Computed values

Q: What does revPBE give for B2 NiAl (Pm-3m)?
A: The volume is 12.3 Å³/atom.
When it is measured, the volume is 11.96 Å³/atom (diffraction).

Task: estimate the DFT-PBEsol result for AlCo<sub>3</sub> (Pm-3m).
Answer: energy of formation -0.18 eV/atom

Task: estimate the DFT-r2SCAN result for a (110) film of AgSc (about 7 Å thick).
Answer: density of states within about 0.2 eV of the Fermi level 1.048 states/eV per atom

Task: estimate the DFT-PBE result for a (11-20) slab of FeCoSi<sub>4</sub> (R-3m) (7.6 Å film) (remark: doubtful).
Answer: surface energy 1.60 J/m2

Task: estimate the MACE-MPA-0 (machine-learned potential) result for the (11-20) surface of CdZnTe2 (R3m) (9.0 Å film).
Answer: surface energy 0.15 J/m2

Q: What does DFT (LDA) give for a (110) slab of β-Sn (6.3 Å film)?
A: The density of states within about 0.2 eV of the Fermi level is 1.040 states/eV per atom.

Q: What does DFT-PBEsol give for Ga substituting for Al (site 4 of 5) in InAl5N6 (Cm) (1 in 10)?
A: The substitution energy is 1.70 eV.

Task: estimate the PBE+D3 result for a (010) slab of CuBiTeSe (Pmc2<sub>1</sub>) (8.7 Å film).
Answer: electron affinity 4.49 eV

Task: estimate the r2SCAN+D3(BJ) result for TiCl<sub>4</sub> (C2/c).
Answer: volume 24.3 Å³/atom
Experiment gives TiCl4 (P21/c) a volume of 29.62 Å³/atom (150 K, diffraction).

Q: What does DFT-HSE06 give for a neutral phosphorus monovacancy (site 3 of 6) in InGa<sub>3</sub>Al<sub>2</sub>P<sub>6</sub> (P3m1) (36-atom cell)?
A: The calculated gap between filled and empty levels is 0.000 eV, the net spin moment of the cell is 1 μB and the largest spin moment on one atom is 0.125 μB.

Q: What does DFT-PBE give for Fe<sub>2</sub>CoNi (Cm)?
A: The density of states within about 0.2 eV of the Fermi level is 0.889 states/eV per atom, the mean Fermi velocity is 2.683 10⁵ m/s, the spin polarisation near the Fermi level is -60.86 % and the largest spin moment on one atom is 2.610 μB.

Task: estimate the revPBE result for the (111) surface of Fe (Fm-3m) (5.9 Å film) (remark: doubtful: it includes the strain energy of another functional's geometry).
Answer: surface energy 2.32 J/m2
Experiment gives Fe (δ, Im-3m) a mean surface energy of 2.22 J/m² (high temperature, near melting point).

Q: What does DFT-PBEsol give for a (110) slab of NiSi (Pmmn) (4.4 Å film) (remark: doubtful)?
A: The density of states within about 0.2 eV of the Fermi level is 0.346 states/eV per atom.

Task: estimate the PBE+D3(BJ) result for a free-standing 2D crystal of HfZrSe<sub>2</sub>Te<sub>2</sub> (Pm) (3 layers).
Answer: mean distance to the nearest neighbour 2.735 Å, height between the outermost atoms 16.16 Å and mean spacing of the layers 6.375 Å

Q: What does DFT-PBE give for zinc replacing mercury in MgPtHgSi (P6<sub>3</sub>mc) (1 in 8)?
A: The substitution energy is -0.72 eV.

Q: What does SCAN give for ZrTaNb<sub>4</sub>N<sub>6</sub> (Cm) (remark: doubtful: it includes the strain energy of another functional's geometry)?
A: The energy of mixing from TaNb2N3 and ZrNb2N3 in the Amm2 structure is 9.022 meV/atom.